Computed values

crystal  symmetry  case  theory  volume [Å³/atom]  experiment
Sc2Zn3Ge  R-3m  -  DFT (PBEsol)  16.3  -
MgSn2As2  C2/m  -  hybrid DFT (HSE06)  24.1  -
LaCuO2  P63/mmc  -  HISS  18.0  LaCuO2 (R-3m): volume = 18.10 Å³/atom (diffraction)
B2NP  P3m1  at 4 GPa  SCAN  8.6  -
PbMgSnTe3  Imm2  -  DFT (PBEsol)  30.3  -
BaZnGa  P4/nmm  -  DFT (r2SCAN)  27.5  -
Cu2TlAlSe4  I-42m  -  SCAN  23.3  -
TaVPt2  P4/mmm  -  DFT (r2SCAN)  15.1  -